First-principles data

compound; space group; case; theory; remark; calculated minimum vertical gap between the valence and conduction bands [eV]; measured
Ag₂GeIn₂Se₆; #9; -; DFT-PBE; -; 0.42; optical gap = 1.59 eV (single crystal, 200 K)
Mg10Si3O14(OH)4; Pnn2; -; optB86b-vdW; -; 5.19; -
CsYHgSe3; Cmcm; on the r2SCAN+rVV10 structure; DD-RSH-CAM with spin-orbit coupling; -; 2.85; band gap = 2.54 eV (orthorhombic, single crystal, (001) face, measured on (001) crystal face)
Ba₂CuO₆Te; #12; -; DFT-PBE; it relaxed far from the starting structure; 0.86; -
cubic gallium arsenide; -; at the r²SCAN equilibrium geometry; HSE06 with spin-orbit coupling; -; 1.24; band gap = 1.42 eV (zincblende, 298 K)
cubic cesium tin chloride; #221; cell and ions relaxed in r2SCAN+rVV10; DD-r2SCANH with spin-orbit coupling; -; 1.14; band gap = 2.83 eV (cubic perovskite, powder, 300 K, UV-visible diffuse reflectance)
B1 holmium nitride; -; at the r²SCAN equilibrium geometry; mTASK; 4f levels left out; 1.54; HoN (Fm-3m): smallest direct gap = 1.48 eV (film, optical spectroscopy)
rock-salt magnesium oxide; -; -; rVV10; -; 4.45; band gap = 7.8 eV (rock-salt, approximate)
barium magnesium tantalate (Ba₃MgTa₂O₉); #164; -; DFT-PBE; -; 3.57; -
ClInS₄Sb₂; #12; cell and ions relaxed in r2SCAN+rVV10; G0W0@r2SCAN; -; 2.43; band gap = 1.8 eV (UV-vis diffuse reflectance)
pyromorphite (lead chlorophosphate); -; -; revPBE; -; 3.68; -
BrCuSe₃; #53; -; r2SCANh; -; 2.13; -
zirconium triselenide (ZrSe₃); #11; cell and ions relaxed in r2SCAN+rVV10; G0W0@r2SCAN; -; 1.56; -
β-ferrous sulfate; -; -; vdW-DF2; -; 0.63; -
Cl₅Hg₇InS₆; #2; cell and ions relaxed in r2SCAN+rVV10; PBE0; -; 3.22; -
strontianite (SrCO3); Pnma; -; vdW-DF2; -; 4.41; -